We ran SevenNet-0 (machine-learned potential) on TiNi2 (Fd-3m) and found that its bulk modulus K is 170 GPa.

When YScIn2N4 (P4mm) (+2% biaxial strain in the (001) plane) is calculated with DFT-PBEsol, the V/N is 13.0 Å3/atom.

We ran DFT-PBEsol on InAlBP3 (Pmn21) and found that its V/N is 18.4 Å3/atom.

When Zn2TiSnO6 (R3) is calculated with r2SCAN+D3(BJ), the static dielectric constant is 18.7.

When Ni2CuAl3 (Cmmm) (at 10 GPa) is calculated with DFT-r2SCAN, the V/N is 11.4 Å3/atom.

We ran DFT-HSE06 on Sc4Sb3Se (Cmmm) and found that its softest optical mode frequency at q = 0 (negative if unstable) is 72.02 cm⁻¹.

When LaRuNi (Imma) is calculated with r2SCAN+SOC, the V/N is 17.5 Å3/atom.

When FeCN2 (R-3m) is calculated with DFT-r2SCAN, the V/N is 10.2 Å3/atom. As measured, FeCN2 (P63/mmc) has a volume of 10.87 Å³/atom (293 K, diffraction).